First-principles data

Rb2KVF6 in Fm-3m, #225 | DFT (PBEsol) | net magnetic moment 0.20 μB per atom
CaMg2I6, sheet | r2SCAN meta-GGA | calculated smallest direct gap 4.246 eV
PbSiS4 in P-4m2 | PBE+D3(BJ) | mean electron effective mass 0.19 electron masses
NaVO2 in C2/m | DFT (PBEsol) | volume 10.0 Å³ per atom
tetragonal BaTiO3 in P4mm, +1% biaxial strain in the (100) plane | r2SCAN meta-GGA | volume 13.2 Å³ per atom [lab value: unstrained BaTiO3 (P4mm): volume 12.85 Å³/atom (diffraction)]
GaAl2BP4 in Pm, #6 | DFT (PBE) | volume 18.4 Å³ per atom
SnWO5 in Pmc21, #26 | DFT (PBE) | calculated smallest direct gap 2.503 eV
AuCu3-type LaBi3 | DFT (PBEsol) | density 10.55 g/cm³ | mean distance to the nearest neighbour 3.493 Å | lattice constant a 4.939 Å | mean distance from the Bi site to its 12 nearest neighbours 3.493 Å [lab value: a = 4.99 Å]
BaAlGe in P-6m2 | vdW-DF2 | density of states within about 0.2 eV of the Fermi level 0.570 states/eV per atom | mean Fermi velocity 4.785 10⁵ m/s
NaLiTaNbO6 in R3, #146, +3% biaxial strain in the (11-20) plane | PET-OMAD-S (machine-learned potential) | energy relative to the unstrained cell 12.94 meV/atom | mean in-plane stress, positive in tension 5.640 GPa
ordered W0.5Mo0.5O3 in P4mm, #99 | LDA+U | calculated smallest direct gap 0.372 eV
β-indium(III) selenide | PET-OMat-S (machine-learned potential) (remark: doubtful: it includes the strain energy of another functional's geometry) | formation energy -0.47 eV per atom [lab value: In2Se3 (phase not stated): formation enthalpy -345.6 kJ/mol, or -0.7164 eV/atom (298 K)]
CaN2 in I4/mmm | PBE+D3(BJ) | density of states within about 0.2 eV of the Fermi level 0.444 states/eV per atom | mean Fermi velocity 5.479 10⁵ m/s
GaSbSeTe2, sheet | DFT (PBEsol) (remark: doubtful) | ionization potential 5.09 eV
delta-molybdenum mononitride in P63mc, #186, +1% biaxial strain in the (0001) plane | DFT (PBE) | strain normal to the (0001) plane -0.613 %
Ni4FeRu3 in R-3m, #166, at 5 GPa | DFT (PBEsol) | net magnetic moment 0.54 μB per atom
EuCdZnP2 in P3m1, +3% biaxial strain in the (11-20) plane | MACE-MPA-0 (machine-learned potential) | energy relative to the unstrained cell 12.67 meV/atom | mean in-plane stress, positive in tension 2.966 GPa
ordered Si0.5Ge0.5 in Pmna, #53, +1.5% shear strain between [100] and [010] | B3PW91 | calculated band gap 1.45 eV [lab value: Si0.5Ge0.5 (alloy, amorphous): optical gap 1.43 eV (film, hydrogenated a-Si,Ge:H, about 50 at.% Ge, magnetron sputtered, Tauc plot)]
CoPdB in Fmmm | WC | density of states within about 0.2 eV of the Fermi level 0.852 states/eV per atom | spin polarisation near the Fermi level -45.44 % | largest spin moment on one atom 0.958 μB
Hf2S3Se, sheet | r2SCAN meta-GGA | ionization potential 6.25 eV
V9TlGe2 in Pmmm | DFT (PBE) | largest spin moment on one atom 0.000 μB
NaBaCeAsO6 in F-43m, #216, -3% biaxial strain in the (001) plane | DFT (PBEsol) | volume 12.9 Å³ per atom
In2Sb2SeTe5 in R3m, #160 | SevenNet-0+D3(BJ) (machine-learned potential) | volume 29.8 Å³ per atom
Ta2Nb4C3 in C2/m, C2/m order with 50% unlike pairs | SevenNet-0 (machine-learned potential) | volume 14.2 Å³ per atom
ordered Zr0.5Ti0.5N in C2/m, #12, C2/m order | PET-OMat-S (machine-learned potential) | formation energy -1.75 eV per atom
CdCl2-type nickel chloride, -4.5% biaxial strain in the (0001) plane | MACE-MPA-0+D3(BJ) (machine-learned potential) | volume 19.4 Å³ per atom [lab value: unstrained NiCl2 (R-3m): volume 20.31 Å³/atom (diffraction)]
rutile titanium dioxide in P42/mnm, #136, at 5 GPa | GFN1-xTB (tight binding) | volume 9.0 Å³ per atom [lab value: TiO2 (P42/mnm) at ambient pressure: volume 10.39 Å³/atom (diffraction)]
Al5InTe3Se3, sheet | DFT (PBEsol) (remark: doubtful) | electron affinity 3.66 eV
Zn2SnPCl3 in P4/mmm, #123 | DFT (PBE) | density 4.053 g/cm³ | mean distance to the nearest neighbour 2.666 Å | lattice constant a 5.332 Å | lattice constant c 5.575 Å | mean distance from the Zn site to its 6 nearest neighbours 2.706 Å
Cs2SnCl6 (cesium hexachlorostannate) in Fm-3m, #225 | GW (G₀W₀@PBE) | calculated smallest direct gap 4.909 eV [lab value: optical gap 3.97 eV (cubic vacancy-ordered double perovskite, powder, UV-visible reflectance/absorption)]
MgCdZn2O4 in Cm, #8 | DFT (PBE) | formation energy -1.61 eV per atom
Cd4Co6MoO16 in Fmm2, #42 | PBE+U | volume 16.4 Å³ per atom